zincblende aluminum antimonide (+1.5% isotropic strain within the (110) plane) was studied in mBJ, where its calculated band gap equals 1.5 eV. Measurements on unstrained AlSb (zincblende, F-43m) find a band gap of 1.62 eV.
Ge2Si3 (space group Imm2) (uniaxial [001] strain of -0.5%) was studied in DFT-LDA, where its calculated smallest direct gap equals 0.364 eV.
Ag2Cu2TeO6 (space group C2/m) was studied in DFT (PBEsol) (remark: doubtful), where its mean electron effective mass equals 4.79 electron masses.
ScGaN2 (space group R-3m) was studied in GW (G0W0@PBE), where its calculated smallest direct gap equals 4.019 eV.
Within DFT (PBEsol), cuprous selenide (Cu2Se) (space group Pn-3m) (at p = 4.5 GPa) is found to have a mean electron effective mass of 0.23 electron masses.
Within PBE+U, Fe11ZnO16 (space group P-4m2) is found to have a lattice constant a of 6.118 Å and a lattice constant c of 8.504 Å.
Au (space group Fm-3m) was studied in DFT (PBEsol), where its bulk modulus equals 177 GPa. Experimentally, Au (Fm-3m) has a bulk modulus of 167 GPa.
Within Stillinger-Weber (force field), cinnabar-type CdTe (space group P3121) is found to have a bulk modulus of 25 GPa. Experiment gives CdTe (cubic, F-43m) a bulk modulus of 42.4 GPa (298 K).
Within DFT-LDA, Pb2SeTe (space group C2/m) is found to have a calculated band gap of 0.3 eV. As measured, PbSe0.5Te0.5 (alloy, Fm-3m) has a band gap of 0.3 eV (300 K, optical gap).
Within DFT (PBE), WRu2Al (space group Fm-3m) is found to have a density of 11.93 g/cm³, a mean distance to the nearest neighbour of 2.653 Å, a lattice constant a of 6.126 Å and a mean distance from the Ru site to its 8 nearest neighbours of 2.653 Å.
Within HSE06@PBE, HfSnGe2O8 (space group I-4) (+1.6% uniaxial strain along [001], other dimensions held) is found to have a calculated band gap of 4.0 eV.
Cu2Mn2AsSb (space group P21/m) was studied in SevenNet-0 (machine-learned potential), where its lowest optical phonon at the zone centre (negative if imaginary) equals 36.77 cm⁻¹.
SnCdZn2O4 (space group Pm) was studied in MACE-MPA-0 (machine-learned potential), where its bulk modulus equals 68 GPa.
Within DFT (PBE), triiron silicide (Fe3Si) (space group Pm-3m) is found to have a volume of 12 Å³ per atom. When Fe3Si (Fm-3m) is measured, the volume is 11.34 Å³/atom (diffraction).
CrNi3Tl2Se4 (space group P-4m2) (uniaxial [001] strain of -1%) was studied in SevenNet-0 (machine-learned potential) (remark: doubtful: it relaxed to a cell whose proportions differ from the given one's by over 8%), where its energy relative to the unstrained cell equals 0.126 meV/atom and its uniaxial stress, positive in tension equals -0.191 GPa.
Within rev-vdW-DF2, VPtSSe3 (space group P3m1) is found to have a density of states within about 0.2 eV of the Fermi level of 0.480 states/eV per atom, a spin polarisation near the Fermi level of 75.90 % and a largest spin moment on one atom of 1.354 μB.
Within DFT (PBEsol), Ba2LaNbO6 (space group C2/m) (-2% isotropic strain within the (100) plane) is found to have a longest distance from La to its first shell of neighbours of 2.417 Å and a strain normal to the (100) plane of 1.535 %.
Within PBE+D3(BJ), NbSnS2Se2 (space group P3m1) is found to have a density of states within about 0.2 eV of the Fermi level of 0.389 states/eV per atom.
ScInN2 (space group R-3m) (-2.4% isotropic strain within the (0001) plane) was studied in PET-OMAD-S (machine-learned potential) (remark: without LO-TO splitting), where its highest zone-center phonon frequency equals 605 cm⁻¹.
hexagonal diamond silicon (space group P6_3/mmc) was studied in GFN1-xTB (tight binding), where its lowest optical phonon at the zone centre (negative if imaginary) equals 90.35 cm⁻¹.
Within DFT (PBE), Li2CdMn3O8 (space group R-3m) (-3% isotropic strain within the (11-20) plane) (remark: doubtful) is found to have an energy relative to the unstrained cell of 11.75 meV/atom.
lutetium (Lu) (space group P6_3/mmc) (+1% isotropic strain within the (0001) plane) was studied in optB88-vdW, where its volume equals 28 Å³ per atom. When unstrained Lu (P63/mmc) is measured, the volume is 29.69 Å³/atom (diffraction).
Mn4GaAlC2 (space group P-6m2) was studied in DFT (PBEsol) (remark: doubtful), where its formation energy equals -0.2 eV per atom.
HfTi2V2N5 (space group Immm) (+1.5% shear strain between [100] and [001]) was studied in DFT (PBE), where its calculated band gap equals 0.0 eV.
MgCd2Zn5Se8 (space group P3m1) was studied in SevenNet-0 (machine-learned potential), where its shear modulus (Hill average) equals 17.24 GPa, its Young's modulus (Hill average) equals 46.46 GPa, its elastic constant C11 equals 73.59 GPa, its elastic constant C12 equals 41.31 GPa, its elastic constant C13 equals 33.63 GPa and its elastic constant C33 equals 93.45 GPa.
Within PET-OMAD-S (machine-learned potential), 2H-YCuO2 (at p = 6 GPa) is found to have a volume of 14 Å³ per atom.
Co5Pd2 (space group C2/m) (-1.5% isotropic strain within the (100) plane) was studied in DFT (PBEsol), where its longest distance from Co to its first shell of neighbours equals 2.706 Å and its strain normal to the (100) plane equals 1.269 %.
Pd2GeSi (space group Cm) was studied in DFT-LDA, where its formation energy equals -0.6 eV per atom.
Within r2SCAN meta-GGA, La2InAl2Sb (space group Imm2) (-2% isotropic strain within the (001) plane) is found to have a volume of 26 Å³ per atom.
Within DFT-LDA, TiPdTe4 (space group P2/m) (on the lattice of TiFeTe4) is found to have a density of states within about 0.4 eV of the Fermi level of 0.643 states/eV per atom.
Within vdW-DF-cx, K2PdC2 (space group P-3m1) (uniaxial [0001] strain of +1.2%) is found to have a volume of 24 Å³ per atom.
Within GFN1-xTB (tight binding), Ga3PAs2 (space group I-4m2) is found to have a volume of 23 Å³ per atom.